Computed values

Q: What does BEEF-vdW give for Ta3W2Nb (Cmmm)?
A: The density of states within about 0.4 eV of the Fermi level is 0.964 states/eV per atom.

Q: What does r2SCAN give for Y2Cr2C3 (C2/m) (+2% biaxial strain in the (001) plane)?
A: The lattice constant a is 10.59 Å, the lattice constant b is 3.447 Å, the lattice constant c is 5.453 Å, the density is 5.506 g/cm³, the mean distance to the nearest neighbour is 2.083 Å and the shortest distance from C to its first shell of neighbours is 1.908 Å.

Q: What does LAK give for GaFe (Pm-3m) (remark: doubtful: it relaxed to a cell whose proportions differ from the given one's by over 8%)?
A: The formation energy is 0.1 eV/atom.

Task: estimate the r2SCAN+rVV10 result for Co<sub>4</sub>SiGe (Pmn2<sub>1</sub>).
Answer: calculated band gap 0.0 eV

Task: estimate the PBEsol result for HfAuSi<sub>2</sub> (hafnium gold silicide) (P4/nmm) (remark: without LO-TO splitting).
Answer: highest zone-center phonon 301 cm-1

Task: estimate the SevenNet-l3i5 (machine-learned potential) result for GaAl<sub>2</sub>N<sub>3</sub> (gallium aluminum nitride) (P3m1).
Answer: volume 11 Å³/atom

Q: What does PBEsol give for Ni4Ga3Ge (R3)?
A: The formation energy is -0.4 eV/atom.

Q: What does r2SCAN give for the V-W compound V<sub>4</sub>W (R-3m) (under 1.5 GPa)?
A: The volume is 14 Å³/atom.

Q: What does PBEsol give for SrZn<sub>2</sub>F<sub>6</sub> (strontium zinc fluoride) (C2/m)?
A: The calculated band gap is 4.4 eV.

Q: What does r2SCAN+D3(BJ) give for khatyrkite (Al<sub>2</sub>Cu)?
A: The calculated band gap is 0.0 eV.
In experiments on it, the band gap is 0 eV (Al2Cu type, a metal, no gap).

Q: What does HSE06 give for the Mn-Co-Pd compound MnCo<sub>2</sub>Pd (P3m1)?
A: The calculated band gap is 0.0 eV.

Q: What does mBEEF give for the Sn-Ni compound Sn<sub>3</sub>Ni<sub>2</sub> (P-3m1) (remark: doubtful: it includes the strain energy of another functional's geometry)?
A: The formation energy is -0.1 eV/atom.

Task: estimate the HSE06 result for Nb<sub>5</sub>MoC<sub>3</sub>N<sub>3</sub> (P3m1).
Answer: density of states within about 0.4 eV of the Fermi level 0.293 states/eV per atom

Q: What does PBEsol give for Ag<sub>4</sub>HgGe<sub>2</sub>O<sub>7</sub> (Cc)?
A: The formation energy is -0.8 eV/atom.

Q: What does LDA give for the Al-Sc compound Al<sub>5</sub>Sc<sub>3</sub> (Cmmm) (remark: doubtful: it includes the strain energy of another functional's geometry)?
A: The formation energy is -0.5 eV/atom.

Q: What does LDA give for BaSrCrNbO<sub>6</sub> (F-43m) (FM state)?
A: The largest spin moment on one atom is 2.474 μB.

Task: estimate the r2SCAN result for orthorhombic Cu<sub>2</sub>ZnSiSe<sub>4</sub> (under 1.5 GPa).
Answer: lattice constant a 7.686 Å, lattice constant b 6.722 Å, lattice constant c 6.415 Å, density 5.375 g/cm³, mean distance to the nearest neighbour 2.328 Å and shortest distance from Zn to its first shell of neighbours 2.421 Å
Measurements on Cu2ZnSiSe4 (Pmn21) find a = 7.83, b = 6.737, c = 6.449 Å (295 K, X-ray powder diffraction, on the paper's own axes). Measurements on Cu2ZnSiSe4 (orthorhombic wurtz-stannite, Pmn21) at ambient pressure find a density of 5.25 g/cm³ (calculated from X-ray cell).

Task: estimate the PET-MAD-S 1.6 (machine-learned potential) result for Ca<sub>6</sub>Si<sub>2</sub>NF (Fm-3m).
Answer: shear modulus (Hill average) 45.92 GPa, Young's modulus (Hill average) 105.8 GPa, elastic constant C11 114.6 GPa, elastic constant C12 18.74 GPa, elastic constant C44 44.63 GPa and Poisson's ratio (Hill average) 0.152

Task: estimate the BEEF-vdW result for Ti3Co2NiSi3 (P3m1) (on the lattice of Hf3Co2NiSi3).
Answer: density of states within about 0.2 eV of the Fermi level 0.524 states/eV per atom

Q: What does HSE06 give for MgAg<sub>2</sub>SnTe<sub>3</sub>Se (Cm) (remark: doubtful: it includes the strain energy of another functional's geometry)?
A: The energy relative to the Cm order with 50% unlike pairs is -0.393 meV/atom.

Q: What does MACE-MPA-0+D3(BJ) (machine-learned potential) give for Ag<sub>2</sub>CdGeSe<sub>3</sub>Te (Cm) (under uniaxial strain of -0.5% in the [100] direction)?
A: The energy relative to the unstrained cell is 0.069 meV/atom and the uniaxial stress, positive in tension is -0.161 GPa.

Q: What does HSE06 give for SbB<sub>7</sub>P<sub>6</sub>As<sub>2</sub> (P3m1) (remark: doubtful: it includes the strain energy of another functional's geometry)?
A: The formation energy is -0.3 eV/atom.

Q: What does r2SCAN+D3(BJ) give for SOCl2 (P21/c)?
A: The volume is 23 Å³/atom.

Task: estimate the TASK result for Hg<sub>6</sub>Se<sub>5</sub>Te (P-3m1) (remark: doubtful).
Answer: density of states within about 0.4 eV of the Fermi level 0.374 states/eV per atom

Q: What does PBEsol give for Ag8Zr (I4/mmm)?
A: The volume is 17 Å³/atom.

Task: estimate the HSE06 result for Mo15Sn2Se19 (R-3c) (-1% biaxial strain in the (0001) plane).
Answer: volume 22 Å³/atom

Q: What does HSE06 give for Cr<sub>4</sub>InTe<sub>8</sub> (chromium indium telluride) (F-43m) (tetrahedral spin order)?
A: The magnetic moment is 0.0 μB/atom.

Q: What does rMS-RPBEl give for Sc3Mn2IrSnGe2 (Amm2) (+4.5% uniaxial strain along [010])?
A: The magnetic moment is 0.7 μB/atom.

Task: estimate the r2SCAN result for RbRuS2 (C2/c) (at 4.5 GPa).
Answer: longest distance from Rb to its first shell of neighbours 3.336 Å and change in volume -12.95 %

Q: What does r2SCAN+rVV10 give for C<sub>4</sub>H<sub>2</sub>N<sub>2</sub>S<sub>4</sub> (P2<sub>1</sub>/c) (under 4.5 GPa)?
A: The volume is 12 Å³/atom.

Task: estimate the LDA result for RbKBrI (P4/mmm) (-0.8% biaxial strain in the (110) plane).
Answer: volume 39 Å³/atom

Task: estimate the r2SCAN result for ErNiGa5 (P4/mmm).
Answer: density of states within about 0.2 eV of the Fermi level 0.819 states/eV per atom, spin polarisation near the Fermi level -62.65 % and largest spin moment on one atom 2.640 μB